Q: What does r2SCAN+U give for orthorhombic Cu2NiO3 (Pmmn)?
A: The magnetic moment per atom is 0.00 μB/atom.

Task: estimate the r2SCAN+U result for tephroite (manganese(II) orthosilicate).
Answer: magnetic moment per atom 0.00 μB/atom

Q: What does r2SCAN+rVV10 give for rhombohedral CaCo (R-3m)?
A: The magnetic moment per atom is 0.00 μB/atom.

Task: estimate the r2SCAN+rVV10 result for monoclinic MnCrS4 (P2/m).
Answer: magnetic moment per atom 0.86 μB/atom

Task: estimate the DFT (r2SCAN) result for rhombohedral Bi6IrO12 (R-3).
Answer: magnetic moment per atom 0.00 μB/atom

Task: estimate the DFT (r2SCAN) result for orthorhombic MnSnSb2O8 (Cmmm).
Answer: magnetic moment per atom 0.00 μB/atom

Task: estimate the DFT (r2SCAN) result for NiPt2O6 (P-31m).
Answer: magnetic moment per atom 0.44 μB/atom

Task: estimate the r2SCAN+rVV10 result for monoclinic AgRuF7 (P21/c).
Answer: magnetic moment per atom 0.00 μB/atom

Q: What does DFT (r2SCAN) give for NbCrP (Pnma)?
A: The magnetic moment per atom is 0.62 μB/atom.

Q: What does r2SCAN+rVV10 give for Ba3SrZn2 (P4mm)?
A: The magnetic moment per atom is 0.00 μB/atom.

Q: What does r2SCAN+rVV10 give for CrSe2 (P-3m1)?
A: The magnetic moment per atom is 0.77 μB/atom.

Q: What does r2SCAN+rVV10 give for trigonal TlCrTe2 (P-3m1)?
A: The magnetic moment per atom is 0.00 μB/atom.

Q: What does DFT (r2SCAN) give for MnB (Cmcm)?
A: The magnetic moment per atom is 1.04 μB/atom.
Measurements on it find a saturation moment per atom of 0.77 μB (10 K, vibrating-sample magnetometry).

Q: What does DFT (r2SCAN) give for rutile-type palladium(II) fluoride (P42/mnm)?
A: The magnetic moment per atom is 0.00 μB/atom.

Q: What does r2SCAN+U+rVV10 give for trigonal Mn3BrCl7 (P3m1)?
A: The magnetic moment per atom is 1.18 μB/atom.

Task: estimate the r2SCAN+U+rVV10 result for alpha-VO(SO4) (P4/n).
Answer: magnetic moment per atom 0.14 μB/atom

Q: What does r2SCAN+U give for MgNi4O8 (R-3m)?
A: The magnetic moment per atom is 0.00 μB/atom.

Q: What does DFT (r2SCAN) give for monoclinic Ca4Ru2O9 (P21/c)?
A: The magnetic moment per atom is 0.00 μB/atom.

Q: What does r2SCAN+rVV10 give for Ce2SeCl2F2 (R-3m)?
A: The magnetic moment per atom is 0.00 μB/atom.

Task: estimate the r2SCAN+U result for triclinic Cr7(PO4)6 (P-1).
Answer: magnetic moment per atom 0.00 μB/atom

Q: What does DFT (r2SCAN) give for full-Heusler Pd2MnGe?
A: The magnetic moment per atom is 1.08 μB/atom.
As measured, it has a saturation moment per atom of 0.8 μB.

Task: estimate the DFT (r2SCAN) result for hexagonal Zr2Ti (P-62m).
Answer: magnetic moment per atom 0.00 μB/atom

Task: estimate the r2SCAN+rVV10 result for tetragonal Sr3Cu2O4I2 (I4/mmm).
Answer: magnetic moment per atom 0.00 μB/atom

Q: What does r2SCAN+U give for monoclinic SrVO3 (P21/m)?
A: The magnetic moment per atom is 0.20 μB/atom.

Task: estimate the r2SCAN+rVV10 result for orthorhombic Ca2CoSi (Fmm2).
Answer: magnetic moment per atom 0.00 μB/atom

Task: estimate the DFT (r2SCAN) result for Sc5Ge2Te2 (Cmce).
Answer: magnetic moment per atom 0.23 μB/atom

Q: What does DFT (r2SCAN) give for trigonal NiTi3S6 (P-31c)?
A: The magnetic moment per atom is 0.03 μB/atom.

Task: estimate the DFT (r2SCAN) result for MgIr2O6 (P42/mnm).
Answer: magnetic moment per atom 0.00 μB/atom

Q: What does r2SCAN+U give for beta-Co2As2O7 (C2/m)?
A: The magnetic moment per atom is 0.00 μB/atom.

Q: What does r2SCAN+U give for BaLaMn2O6 (P4/mmm)?
A: The magnetic moment per atom is 0.70 μB/atom.
Experimentally, it has a saturation moment per atom of 0.6 μB (A-site ordered perovskite, tetragonal, in 5 T field, magnetization).

Task: estimate the DFT (r2SCAN) result for Ba4MnGa2S6F4 (Cmce).
Answer: magnetic moment per atom 0.00 μB/atom

Task: estimate the DFT (r2SCAN) result for tetragonal Ce2Ni3AuSn4 (P-4m2).
Answer: magnetic moment per atom 0.00 μB/atom